Simulation summary

GeGaSbTe4 (R3m), 2D form, 2 layers | optB88-vdW | theoretical VBM–CBM gap: 0.00 eV
BiSbTe3 (R3m) | PBE+D3(BJ) (remark: doubtful: the gap is so narrow that the bands may be crossed or inverted) | theoretical VBM–CBM gap: 0.07 eV
SnS2, 2D form | DFT (PBEsol) | theoretical VBM–CBM gap: 1.53 eV
(0 1 0) GeSi2N4 surface (P21/m), 5.9 Å film | hybrid DFT (HSE06) | theoretical VBM–CBM gap: 2.85 eV
Ti2VC3 (Immm), (001) surface, 18.0 Å film | DFT-LDA | theoretical VBM–CBM gap: 0.00 eV
orthorhombic PdS2, 2D form, 4 layers | DFT (r2SCAN) | theoretical VBM–CBM gap: 0.33 eV [observed: bulk PdS2 (Pbca): band gap = 0.7 eV]
(0 1 0) InCa2 surface (Pnma), 10.6 Å film | WC | theoretical VBM–CBM gap: 0.00 eV
GaAlB2As4 (P-42m) | HSE06@PBE | theoretical VBM–CBM gap: 1.32 eV
Fe3Pt, thin film exposing the (111) face, about 8 Å thick, with Pd for the outermost Pt | DFT (r2SCAN) | theoretical VBM–CBM gap: 0.00 eV
(1 1 1) fluorite CdF2 surface (Fm-3m), 9.5 Å film | PBE0@PBE | theoretical VBM–CBM gap: 5.90 eV [observed: bulk CdF2 (Fm-3m): band gap = 7.8 eV (an indirect gap, at an unstated temperature)]
Fe2CoAu (Pmmm), (110) surface, 8.7 Å film | DFT (PBE) | theoretical VBM–CBM gap: 0.00 eV
Ga3AlSc2As6 (P31m) | DFT (r2SCAN) | theoretical VBM–CBM gap: 1.21 eV
HfTiCN (R-3m) | DFT (PBE) | theoretical VBM–CBM gap: 0.00 eV
In4Ga4Se3STe4, sheet | HSE06@PBE | theoretical VBM–CBM gap: 2.17 eV
MgZn3O4 (Pm) | WC | theoretical VBM–CBM gap: 1.24 eV [observed: MgZn3O4 (alloy, P63mc): band gap = 3.83 eV (film, optical absorption)]
BiCa4SbO (I4mm) | DFT (PBEsol) | theoretical VBM–CBM gap: 0.81 eV